| Crystal | Space group | expt. | Functional | Result |
|---|---|---|---|---|
| AuRbTe | P63/mmc | - | HSEsol | density 6.93 g/cm³; energy above competing phases -61 meV/atom |
| KCu2ZnH5 | I4/mcm | - | DFT (r2SCAN) | density 3.84 g/cm³; energy above competing phases 268 meV/atom; cohesive energy 2.30 eV/atom |
| BiSeI | Pnma | volume = 32.34 Å³/atom (293 K, diffraction) | HSEsol | volume 32.4 Å³ per atom |
| lithium manganese orthosilicate | I-42m | Li2MnSiO4 (Pmn21): volume = 10.52 Å³/atom (295 K, diffraction) | r2SCAN+U | volume 10.4 Å³ per atom |